With PET-OMat-S (machine-learned potential), we obtain for cubic AuMn [Pm-3m] (remark: not the ground state) a bulk modulus of 104 GPa. With MACE-MPA-0 (machine-learned potential), we obtain for tetragonal CaTiO<sub>2</sub>Te [P4/mmm] a bulk modulus of 78 GPa. With LDA, we obtain for 2H-gold a bulk modulus of 212 GPa. Experimentally, Au (Fm-3m) has a bulk modulus of 169 GPa (298 K). Calculations on cubic zirconium (Zr) [Fm-3m] with r2SCAN yield a bulk modulus of 90 GPa. In experiments on Zr (P63/mmc), the bulk modulus is 93.1 GPa (298 K, ultrasonic sound velocities). Calculations on orthorhombic Pb<sub>2</sub>SnTiO<sub>6</sub> [Pmm2] with SevenNet-0 (machine-learned potential) yield a bulk modulus of 63 GPa. With GFN1-xTB (tight binding), we obtain for rhombohedral ordered InP<sub>0.8</sub>As<sub>0.2</sub> [R3m] a bulk modulus of 64 GPa. With rev-vdW-DF2, we obtain for hexagonal tungsten(IV) sulfide (WS<sub>2</sub>) [P6<sub>3</sub>/mmc] (lattice parameters set to WSe<sub>2</sub> values) a bulk modulus of 26 GPa. Measurements on unstrained WS2 (P63/mmc) find a bulk modulus of 61 GPa. With PBEsol, we obtain for rhombohedral ScAl<sub>3</sub>O<sub>6</sub> [R-3] (lattice parameters set to GaAl<sub>3</sub>O<sub>6</sub> values) a bulk modulus of 236 GPa. With rVV10, we obtain for cubic diamond (carbon) a bulk modulus of 427 GPa. As measured, it has a bulk modulus of 443 GPa (diamond). Calculations on BaZrTi2O7 [Imma] with rigid-ion Morse (force field) yield a bulk modulus of 162 GPa. Calculations on Cd2SSe [R3m] with PBE+D3(BJ) yield a bulk modulus of 54 GPa. Calculations on hexagonal NaLiHg [P-6m2] (lattice parameters set to NaAuHg values) with SevenNet-0 (machine-learned potential) yield a bulk modulus of 16 GPa. With PET-OMat-S (machine-learned potential), we obtain for orthorhombic VGeSi [F222] a bulk modulus of 154 GPa. Calculations on orthorhombic TiNbSi<sub>4</sub> [F222] with SevenNet-l3i5 (machine-learned potential) yield a bulk modulus of 160 GPa. Calculations on cubic platinum monogermanide (PtGe) [F-43m] (lattice parameters set to SnGe values) with PBEsol yield a bulk modulus of 12 GPa. Calculations on tetragonal TiWPtCu [P4mm] with EAM (force field) (remark: doubtful: it relaxed to a cell whose proportions differ from the given one's by over 8%) yield a bulk modulus of 182 GPa. Calculations on AlInGa2O6 [P-3m1] with MACE-MPA-0 (machine-learned potential) yield a bulk modulus of 175 GPa. With MACE-MPA-0 (machine-learned potential), we obtain for trigonal WCo<sub>2</sub>Cu [P3m1] a bulk modulus of 183 GPa. Calculations on NaCl-type zirconium monoarsenide with rVV10 yield a bulk modulus of 113 GPa. Calculations on tetragonal Ga<sub>2</sub>AlAs<sub>3</sub> [I-4m2] with PBEsol yield a bulk modulus of 70 GPa. With PBE, we obtain for SrAg4PbO4 [C2] a bulk modulus of 34 GPa. Calculations on In2GaAlO6 [R3] with SevenNet-0 (machine-learned potential) yield a bulk modulus of 176 GPa. With PBEsol, we obtain for orthorhombic WSi<sub>2</sub>O<sub>6</sub> [C222] a bulk modulus of 78 GPa. Calculations on tetragonal elemental sodium (Na) [I4/mmm] with PBEsol yield a bulk modulus of 8 GPa. When Na (Im-3m) is measured, the bulk modulus is 6.3 GPa (293 K). Calculations on rhombohedral divanadium trioxide (V<sub>2</sub>O<sub>3</sub>) [R-3m] with PET-OMAD-S (machine-learned potential) yield a bulk modulus of 80 GPa. When V2O3 (karelianite, R-3c) is measured, the bulk modulus is 175 GPa (isothermal, high-pressure XRD). With MACE-MPA-0 (machine-learned potential), we obtain for SnGeSi4N8 [Pm] a bulk modulus of 183 GPa. Calculations on trigonal Li<sub>5</sub>AgCl<sub>6</sub> [P-3m1] with PET-MAD-S 1.6 (machine-learned potential) yield a bulk modulus of 36 GPa. Calculations on monoclinic ordered Mg<sub>2</sub>Sn<sub>0.5</sub>Si<sub>0.5</sub>O<sub>4</sub> [P2/m] with MACE-MPA-0 (machine-learned potential) yield a bulk modulus of 144 GPa. Calculations on K5PS4Cl2 [Amm2] with PET-OMAD-S (machine-learned potential) yield a bulk modulus of 15 GPa. With GFN1-xTB (tight binding), we obtain for monoclinic IrCoNi<sub>2</sub>Si<sub>4</sub> [Pm] (remark: doubtful: it relaxed to a cell whose proportions differ from the given one's by over 8%) a bulk modulus of 127 GPa. With SevenNet-0+D3(BJ) (machine-learned potential), we obtain for rhombohedral ordered Mg<sub>0.5</sub>Cd<sub>0.5</sub>Se [R3m] (lattice parameters set to MgCdS<sub>2</sub> values) a bulk modulus of 92 GPa. With PBEsol, we obtain for simple cubic Ge [Pm-3m] a bulk modulus of 79 GPa. Experiment gives Ge (phase not stated) a bulk modulus of 77 GPa (powder, from equation-of-state fit, energy-dispersive X-ray diffraction).